Computed values

Crystal & Space group & Case & Functional & Remark & Calculated band-gap energy [eV] & lab value \\
\hline
PbGe2Cl6 & C2/m & - & r²SCAN & - & 3.1 & - \\
Zn2CdMg4STe6 & Cm & - & r²SCAN & - & 1.8 & - \\
grattarolaite (Fe₃PO₇) & - & - & PBEsol+DMFT & not the ground state & 4.3 & - \\
LaNi₂AsN & Cmcm & +1.5% shear strain between [001] and [010] & PBEsol & - & 0.0 & unstrained LaNi2AsN (Cmcm): band gap = 0 eV (metallic, no gap) \\
ZnN6 & C2 & - & r2SCAN0 & - & 6.1 & - \\
V4CoNi3Si4 & Pmm2 & at 2 GPa & HISS & - & 0.0 & - \\
Ta₄WC₄ & I4/m & - & r²SCAN & - & 0.0 & - \\
Pd₂AuCuSn₄ & P312 & - & r2SCAN+SOC & - & 0.0 & - \\
MgAg2F12 & P-4m2 & - & rev-vdW-DF2 & - & 0.7 & - \\
Hg7S2Te5 & R3m & at 1 GPa & HSE06 & - & 0.0 & - \\
C₆H₁₄O₅ & C2 & at 4.5 GPa & HSE06+D3(BJ) & - & 7.7 & - \\
Sc3SbSTe5 & R3m & - & rev-vdW-DF2 & doubtful: the gap is so narrow that the bands may be crossed or inverted & 0.1 & - \\
C7H3ClN2O2 & P-1 & +1.6% uniaxial strain along [010] & SG4 & - & 2.6 & - \\
Sn₂Zn₄SSe₅ & Cm & - & HSE06 & - & 1.8 & - \\
LiNbS3 & R-3 & - & r²SCAN & - & 1.3 & - \\
PdN₂F₁₄ & I4/m & - & r2SCAN+rVV10 & - & 2.9 & - \\
SnSeO & P31 & -0.5% biaxial strain in the (0001) plane & HSE06 & - & 2.1 & - \\
BaMgAu₂Zn & F222 & F222 order & optB88-vdW & - & 0.0 & - \\
Pd₁₂AuPb₃ & P4/mmm & - & HSE06 & - & 0.0 & - \\
Li₁₀SiP₂Se₁₂ & P4₂mc & -1% uniaxial strain along [100] & N12 & - & 1.6 & - \\
γ-indium(II) selenide & - & - & evGW0@r2SCAN & - & 1.4 & band gap = 1.32 eV (rhombohedral, indirect) \\
Y₂FeC₂ & C2/m & - & r²SCAN & - & 0.0 & - \\
bismuth orthoniobate & Cmc2₁ & - & r2SCANh & - & 3.5 & BiNbO4 (phase not stated): band gap = 2.6 eV \\
Th₂NiSnN₂As₂ & P4̄m2 & - & HSE12s & - & 0.0 & - \\